Computed values

As measured, bulk LaC2 (I4/mmm) has a band gap of 0 eV (a metal, no gap). Within PBEsol, a (001)-oriented tetragonal LaC$_2$ surface (13.1 Å film) is found to have a theoretical energy gap of 0.00 eV.
a (100)-oriented HgZn$_2$SeTe$_2$ surface in Imm2, No. 44 (6.4 Å film) was studied in HSE06@PBE, where its theoretical smallest valence-to-conduction band gap at the same k-point equals 2.033 eV.
The (100) surface of ScIn3Te4 in I-42m (8.3 Å film) was studied in PBEsol (remark: doubtful: it includes the strain energy of another functional's geometry), where its surface energy σ equals 0.18 J m-2.
Within r²SCAN, Fe7NiB4 in Amm2 (remark: doubtful: it includes the strain energy of another functional's geometry) is found to have a mixing enthalpy with respect to I4/mcm Ni$_2$B and I4/mcm Fe$_2$B of 15.22 meV per atom.
Within SevenNet-0 (machine-learned potential), Li$_4$NaAg$_3$S$_4$ in P$\bar{4}$3m, No. 215 is found to have a bulk modulus B of 45 GPa.
a (0001)-oriented hcp Au surface in P6$_3$/mmc, No. 194 (21.9 Å film) was studied in LDA, where its DOS within ~0.2 eV of E$_F$ equals 0.261 states/eV per atom.
a (111)-oriented fluorite-type Al$_2$Cu surface in Fm$\bar{3}$m, No. 225 (13.2 Å film) was studied in r²SCAN, where its DOS within ~0.2 eV of E$_F$ equals 0.386 states/eV per atom.
Within PBEsol, ScInGeSiO7 in P1 is found to have a mass density of 4.593 g/cm³, an average nearest-neighbor distance of 1.759 Å, a cell parameter a of 4.832 Å, a unit cell dimension b of 5.444 Å, a length of lattice vector c of 5.448 Å and a mean interatomic distance between indium and its 6 nearest neighbouring atoms of 2.185 Å.
Experiment gives undoped InGaO3 (β-Ga2O3 type, C2/m) a band gap of 3.3 eV (approximate). Substitutional Ge on the Ga site in InGaO$_3$ in P6$_3$/mmc, No. 194 (25% Ge) was studied in LDA, where its theoretical widest gap in the density of states around E$_F$ equals 0.227 eV and its theoretical E$_{LUMO}$ − E$_{HOMO}$ equals 0.000 eV.
Within PET-OMat-S (machine-learned potential), a neutral native Si interstitial in α-Si$_3$N$_4$ (28-atom cell, N-rich) is found to have a defect formation enthalpy ΔH$_f$ of 8.47 eV.
Within LDA, a (100)-oriented ordered PtGe$_{0.5}$Si$_{0.5}$ surface in Pmma, No. 51 (9.9 Å film) (remark: doubtful: it includes the strain energy of another functional's geometry) is found to have a surface energy σ of 1.08 J m-2.
a (100)-oriented LiCu$_2$P$_2$ surface in I4/mmm, No. 139 (5.8 Å film) was studied in PBE, where its average nearest-neighbor distance equals 2.316 Å, its separation of the film's two opposite outermost atomic planes equals 4.180 Å and its minimum interatomic distance equals 2.137 Å.